- Sn [P2/m]: r2SCAN meta-GGA volume 36.9 Å³/atom; vs experiment: Sn (I41/amd): volume 27.06 Å³/atom (298 K, diffraction)
- HfMnH7 [R3m]: DFT (PBE) net magnetic moment 0.00 μB/atom
- RbBiF4 [I41/amd]: HSE06 hybrid DFT calculated least direct gap 6.17 eV
- Cr2VMoO8 [Cm]: r²SCAN+U net magnetic moment 0.58 μB/atom